- La5NaS8 (I-4): PBEsol shear modulus (Hill average) 38.63 GPa, Young's modulus (Hill average) 98.53 GPa, elastic constant C11 134.5 GPa, elastic constant C12 36.70 GPa, elastic constant C13 44.60 GPa
- Bi2CsF7 (Cmmm): optB88-vdW elastic Debye temperature 222.9 K
- FeSi-type RuSi (P213), -1% biaxial strain in the (111) plane: r2SCAN volume 12.9 Å³ per atom
- Ca2Ga4SO7 (R3m): PBEsol static permittivity 20.8
- GaAl4P2As3 (I-4m2): r2SCAN lattice constant a 3.954 Å, lattice constant c 27.97 Å, density 3.526 g/cm³, mean distance to the nearest neighbour 2.416 Å, shortest distance from Ga to its first shell of neighbours 2.390 Å, longest distance from Ga to its first shell of neighbours 2.390 Å
- W3MoS4O4 (Pm), -2% uniaxial strain along [100]: BEEF-vdW volume 15.8 Å³ per atom
- AuHfPdPt (I-4m2): PBEsol volume 16.3 Å³ per atom
- Fe2GeMn4Si (P-4m2), 16 GPa: PET-OMat-S (machine-learned potential) (remark: without LO-TO splitting) top optical phonon 400 cm⁻¹
- full-Heusler Ru2SiV, 5 GPa: r²SCAN-L (remark: not the ground state) net moment 0.25 μB per atom
- HgMg2STe2 (Imm2): r2SCAN (remark: without LO-TO splitting) top optical phonon 318 cm⁻¹
- Hf2SnSSe5 (P3m1): rVV10 lowest optical phonon at the zone centre (negative if imaginary) 17.23 cm⁻¹
- GaWCN (P3m1): LDA (remark: doubtful: it includes the strain energy of another functional's geometry) energy of formation -0.07 eV per atom
- Al2Li2SSe3 (C2): PBEsol volume 22.0 Å³ per atom
- CuIrPdTi (F-43m): PET-OMAD-S (machine-learned potential) elastic constant C11 188.3 GPa, elastic constant C12 218.3 GPa, elastic constant C44 113.5 GPa
- BaMgSe4Ti (P4/nbm): DD-r²SCANH calculated smallest direct gap 3.757 eV
- Co3N (P6322), -1.5% biaxial strain in the (11-20) plane: PET-OMat-S (machine-learned potential) volume 9.5 Å³ per atom
- As2CrHf (P-3m1), +2% (0001) biaxial strain, out-of-plane dimension fixed: r²SCAN+SOC density of states within about 0.4 eV of the Fermi level 0.458 states/eV per atom, largest spin moment on one atom 3.340 μB, largest orbital moment on one atom, in size 0.017 μB
- CaLa2O4 (Fd-3m): r²SCAN+D3(BJ) hole mass (harmonic mean over directions) 2.381 m_e
- TiZrGe (P4/nmm), on the lattice of TiVGe: HSE06 calculated band gap 0.00 eV
- BiTi2 (I4/mmm), (100) biaxial strain, ε = +2%: PET-OMat-S (machine-learned potential) (remark: without LO-TO splitting) top optical phonon 259 cm⁻¹
- Cd2Ge2P3Sb (C2): PBEsol lowest optical phonon at the zone centre (negative if imaginary) 48.53 cm⁻¹
- RuSn2 (I4/mcm): LDA volume 19.1 Å³ per atom [measured: volume 19.37 Å³/atom (diffraction)]
- AgLa5S8 (F-43m): r2SCAN hole mass (harmonic mean over directions) 2.189 m_e
- Ag2K (Imma): HISS density of states within about 0.2 eV of the Fermi level 0.312 states/eV per atom